First-principles data

## YNbO4 in F-43m
WC results
lowest q = 0 optical phonon frequency ν_opt (minus sign if imaginary): 47.68 1/cm

## orthorhombic PdSi, under biaxial strain of -1% in the (001) plane
optB88-vdW results
DOS near EF (about ±0.2 eV): 0.285 states/eV per atom
strain energy: 1.692 meV per atom
average in-plane stress (tensile positive): -1.815 GPa

## AgInSe2O8 in C2/m
GGA-PBEsol results
G_VRH: 18.85 GPa
VRH-averaged elastic modulus E: 48.29 GPa
νH: 0.281
vL (polycrystal): 3.601 km s⁻¹
isotropic aggregate VS: 1.986 km s⁻¹

## Li4PbSb2 in R-3m
SCAN+rVV10 results
remark: doubtful: the cell isn't fully relaxed
harmonic mean of the directional hole effective masses: 0.343 m0

## CdZnSnSe4 in I-4
mBEEF results
CBM effective mass: 0.18 m0

## wurtzite BeSe in P63mc
G0W0+BSE results
refractive index at λ = 589 nm from the Bethe–Salpeter equation: 2.586

## InZrCu4 in F-43m
HISS results
mean atomic volume: 14.8 Å^3/atom

## BaSrMgMoO6 in F-43m
r2SCAN+D3(BJ) results
CBM effective mass: 1.11 m0

## Mg2HgZn2Se5 in R3m, [11-20] axis strained uniaxially by +1%
PET-OMat-S+D3(BJ) (machine-learned potential) results
lowest q = 0 optical phonon frequency ν_opt (minus sign if imaginary): 19.70 1/cm

## CrB-type NbB, +4.5% [001]/[010] shear strain
PET-OMAD-S (machine-learned potential) results
strain energy: 11.15 meV per atom
τ: 7.074 GPa

## Nb5Ir in Cmmm
r2SCAN+SOC results
mean atomic volume: 17.2 Å^3/atom

## Rb2SiGeH6 in Pm
r2SCANh+SOC results
calculated Eg (direct): 3.292 eV

## CsLiH2 in R3m
HSE06 results
calculated Eg (direct): 3.608 eV

## LiCu2Si in Fm-3m
LDA results
lowest q = 0 optical phonon frequency ν_opt (minus sign if imaginary): 148.2 1/cm

## CdI2-type HfSe2, +4.5% [1-100]/[0001] shear strain
optB86b-vdW results
remark: without LO-TO splitting
highest phonon wavenumber at q = 0 (without LO–TO splitting): 216 1/cm

## CaGeO3 perovskite in Pnma, -0.5% uniaxial strain along [001]
r2SCAN+D3(BJ) results
mean atomic volume: 10.2 Å^3/atom
measured: unstrained CaGeO3 (Pnma): volume 10.32 Å³/atom (diffraction)

## Cd2Sb2O7 in Fd-3m
PET-OMAD-S+D3(BJ) (machine-learned potential) results
mean atomic volume: 12.3 Å^3/atom

## Ti4LiAg in P4/mmm
GGA-PBEsol results
single-crystal elastic constant C33: 81.00 GPa
single-crystal elastic constant C44: 23.68 GPa
free-carrier plasma energy averaged over all directions: 2.988 eV
unscreened plasma energy in the basal plane: 2.907 eV
bare c-axis plasma frequency ωp,c: 3.144 eV
directionally averaged resistivity–mean free path product: 17.86 10⁻¹⁶ Ω m²

## Cu2PbS2Se in Imm2
GGA-PBEsol results
mean atomic volume: 21.5 Å^3/atom

## SiSn in Fmmm, under biaxial strain of -0.8% in the (010) plane
SevenNet-l3i5 (machine-learned potential) results
mean atomic volume: 28.6 Å^3/atom

## TiNb3S5Se3 in P3m1
r2SCAN+rVV10 results
remark: without LO-TO splitting
highest phonon wavenumber at q = 0 (without LO–TO splitting): 398 1/cm

## AgIn2GaF6 in P-3m1
LDA results
calculated VBM–CBM gap: 2.59 eV

## TiTaNbRu3 in P4mm
HSE06 results
DOS near EF (about ±0.2 eV): 0.598 states/eV per atom

## K2SnTaO6 in Fm-3m
GGA-PBEsol results
remark: doubtful
bulk resistivity at room temperature: 29.7 μΩ·cm